Calculated properties

ZrPdS4 (zirconium palladium sulfide) [P2/m] (under biaxial strain of +2.4% in the (100) plane) was studied in rVV10, where its lattice constant a equals 5.513 Å, its lattice constant b equals 3.758 Å, its lattice constant c equals 6.190 Å, its density equals 4.221 g/cm³, its mean distance to the nearest neighbour equals 2.505 Å and its shortest distance from Pd to its first shell of neighbours equals 2.479 Å. A sheet of TaSSe (on the lattice of MoSSe) was studied in LDA, where its density of states within about 0.2 eV of the Fermi level equals 0.888 states/eV per atom. TaVCN [R3m] (at the lattice parameters of TaNbCN) was studied in PBE, where its density of states within about 0.2 eV of the Fermi level equals 0.522 states/eV per atom and its mean Fermi velocity equals 3.960 10⁵ m/s. An isolated sheet of NbWS2Te2 (under an in-plane biaxial strain of -1%) was studied in r2SCAN, where its mean distance to the nearest neighbour equals 2.523 Å, its height between the outermost atoms equals 3.391 Å, its shortest distance from Nb to its first shell of neighbours equals 2.433 Å and its longest distance from Nb to its first shell of neighbours equals 2.793 Å. cubic HfO2 [Fm-3m] was studied in PBEsol, where its volume equals 11 Å³ per atom. As measured, it has a volume of 11.15 Å³/atom (diffraction). Pb3Se2Te [C2/m] (under biaxial strain of +2% in the (001) plane) was studied in GFN1-xTB (tight binding), where its energy relative to the unstrained cell equals 7.686 meV/atom and its mean in-plane stress, positive in tension equals 2.252 GPa. Within PBEsol, ordered Ga0.5Al0.5N [P3m1] is found to have a calculated band gap of 2.8 eV. cubic Si3N4 (at a pressure of 1.5 GPa) was studied in RPBE, where its calculated smallest direct gap equals 3.328 eV. In the lab, Si3N4 (γ, spinel, Fd-3m) at ambient pressure shows a band gap of 5.05 eV (direct). BaPbO2 (barium lead oxide) [P4/mmm] was studied in PBEsol+D3(BJ), where its formation energy equals -1.8 eV per atom. Within PBEsol, Mo3P (molybdenum phosphide) [I-42m] (ε_[100] = +1.6%, uniaxial) is found to have a volume of 14 Å³ per atom. In the lab, unstrained Mo3P (I-42m) shows a volume of 14.46 Å³/atom (173 K, diffraction). Within rev-vdW-DF2, W3MoSe4Te4 [Pm] is found to have a formation energy of -0.3 eV per atom. ordered In0.5Ga0.5S [R3m] was studied in PBE+D3(BJ), where its formation energy equals -0.6 eV per atom. Within LDA, an isolated sheet of SnSSe is found to have a calculated smallest direct gap of 1.341 eV. chalcopyrite CuAlS2 [I-42d] (+3% uniaxial strain along [100]) was studied in PBE, where its hole mass (harmonic mean over directions) equals 0.736 m_e, its energy relative to the unstrained cell equals 3.139 meV/atom and its uniaxial stress, positive in tension equals 1.860 GPa. Measurements on unstrained CuAlS2 (I-42d) find a hole mass of 1.1 m_e (single crystal, heavy holes, topmost valence band V1, from exciton translation mass 1.0-1.3, exciton reflectivity analysis). LaSiGeTaO8 [I-4m2] (under biaxial strain of +0.75% in the (100) plane) was studied in PET-OMAD-S (machine-learned potential), where its energy relative to the unstrained cell equals 1.811 meV/atom and its mean in-plane stress, positive in tension equals 3.044 GPa. Within PBE, A-type Lu2O3 [P-3m1] is found to have a static dielectric constant of 21. Measurements on Lu2O3 (Ia-3) find a static permittivity of 12.9 (293 K, at 0.5 to 1.5 MHz). Within rSCAN, HfSiO4 [F-43m] is found to have a calculated smallest direct gap of 5.324 eV. Within PBEsol, MnCoB4 (manganese cobalt boride) [Pmm2] (+2.4% biaxial strain parallel to (001), zero out-of-plane strain) is found to have a density of states within about 0.2 eV of the Fermi level of 0.272 states/eV per atom and a mean in-plane stress, positive in tension of 14.69 GPa. An isolated sheet of ordered W0.75Mo0.25S2 (in-plane uniaxial ε = +1%, ⊥ shortest lattice translation) was studied in MACE-MPA-0 (machine-learned potential), where its energy relative to the unstrained cell equals 1.249 meV/atom and its uniaxial stress, positive in tension equals 1.354 N/m. SrNbO3 [I4/mcm] was studied in SevenNet-l3i5 (machine-learned potential), where its volume equals 14 Å³ per atom. As measured, SrNbO3 (Pnma) has a volume of 13.07 Å³/atom (diffraction). In2Ga2SSe3 [R3m] was studied in revPBE+D3(BJ) (remark: doubtful: it includes the strain energy of another functional's geometry), where its formation energy equals -0.5 eV per atom. Within r2SCAN, Hf2Ti2C3N [R-3m] is found to have a density of states within about 0.2 eV of the Fermi level of 0.132 states/eV per atom. Within MACE-MPA-0+D3(BJ) (machine-learned potential), Al2NP [R3m] is found to have a shear modulus (Hill average) of 40.32 GPa, a Young's modulus (Hill average) of 108.8 GPa, an elastic constant C11 of 168.3 GPa, an elastic constant C12 of 80.08 GPa, an elastic constant C13 of 85.16 GPa and an elastic constant C33 of 273.1 GPa. Within PET-OMat-S (machine-learned potential), PtNi5Si3 (platinum nickel silicide) [Amm2] (remark: doubtful: it relaxed to a cell whose proportions differ from the given one's by over 8%; without LO-TO splitting) is found to have a highest zone-center phonon of 426 cm⁻¹.